Al2RuCo2Te [P4/nmm, tetragonal] was studied in DFT-r2SCAN, where its net magnetic moment equals 0.00 μB/atom.
WTa3In3RbO12 [R-3m, rhombohedral] was studied in DFT-r2SCAN, where its shear modulus equals 92 GPa and its Young's modulus equals 229 GPa.
Ti9Si12Se2S [I-4m2] was studied in DFT-r2SCAN, where its density equals 4.42 g/cm³, its energy above competing phases equals 25 meV/atom, its cohesive energy equals 5.18 eV/atom and its states at Fermi level equals 0.30 per eV per atom.
Within G0W0 with spin-orbit coupling, W2ZrO8 [P-1, triclinic] is found to have a calculated band gap of 2.68 eV. In experiments on W2ZrO8 (P213), the band gap is 4.0 eV.
Within DFT-r2SCAN, FeTiSi2 [Pbam, orthorhombic] is found to have a volume of 12.8 Å³/atom. As measured, it has a volume of 13.05 Å³/atom (diffraction).
scheelite-type LaAsO4 was studied in DFT-HSE06, where its calculated least direct gap equals 6.35 eV, its density equals 5.79 g/cm³ and its energy above competing phases equals 9 meV/atom.
Zr3N2F6 [P-62m, hexagonal] was studied in DFT-HSE06, where its volume equals 14.2 Å³/atom.
Within r2SCAN+U, Fe2Ca2O5 [Pnma, orthorhombic] is found to have a calculated least direct gap of 2.31 eV.
ThCu2I6 [C2/m, monoclinic] was studied in r2SCAN+rVV10, where its density equals 5.51 g/cm³, its energy above competing phases equals 7 meV/atom and its cohesive energy equals 3.42 eV/atom.
Ni(NO3)2 [P21/c] was studied in r2SCAN+U+rVV10, where its formation energy equals -0.59 eV/atom. Experiment gives Ni(NO3)2 (phase not stated) a formation enthalpy of -428 kJ/mol.
Within DFT-r2SCAN, a (10-10)-oriented W3TaHf2 surface [P-3m1, trigonal] is found to have a work function of 3.81 eV.
The H(i) defect in GaCo3Sc2 [P6_3/mmc, hexagonal] was studied in DFT-r2SCAN, where its binding energy of one added H atom equals 0.16 eV, its volume that one added H atom takes up equals 3.3 Å³, its change of the cell's net moment with one H atom added equals 0.46 μB and its net moment lost on adding one H atom equals -0.46 μB.